First-principles data

1. tetragonal Sc2InN3 (space group I4/mmm, tetragonal): r²SCAN+rVV10 V/N 12 Å³ per atom
2. CsCl-type RuSi (space group Pm-3m): PW91 V/N 13 Å³ per atom
3. tetragonal CaCu2Si2 (space group I4/mmm, tetragonal): PET-MAD-S 1.6 (machine-learned potential) V/N 16 Å³ per atom [experimental value: volume = 16.32 Å³/atom (diffraction)]
4. rhombohedral ScAlN2 (space group R-3m, rhombohedral), (0001)-plane biaxial strain: -0.8%: LDA V/N 9 Å³ per atom
5. NaTl-type LiZn (space group Fd-3m, cubic): PET-MAD-S 1.6 (machine-learned potential) V/N 14 Å³ per atom [experimental value: volume = 15.14 Å³/atom (diffraction)]
6. CaNiBN (space group P4/nmm): MACE-MPA-0 (machine-learned potential) V/N 12 Å³ per atom
7. ScAuGe (space group P63mc): PBEsol V/N 18 Å³ per atom [experimental value: volume = 18.34 Å³/atom (diffraction)]
8. CsCl-type LuZn: LDA V/N 19 Å³ per atom [experimental value: volume = 21.27 Å³/atom (diffraction)]
9. tetragonal GaBAs2 (space group I-42d, tetragonal): LDA V/N 17 Å³ per atom
10. hexagonal molybdenum monophosphide, at 4 gigapascals: LDA V/N 14 Å³ per atom [experimental value: MoP (P-6m2) at ambient pressure: volume = 14.35 Å³/atom (diffraction)]
11. LuNi2B2C (space group I4/mmm): PBE V/N 11 Å³ per atom
12. cubic AgZn (space group Fd-3m, cubic): PBEsol V/N 15 Å³ per atom [experimental value: AgZn (Pm-3m): volume = 15.72 Å³/atom (diffraction)]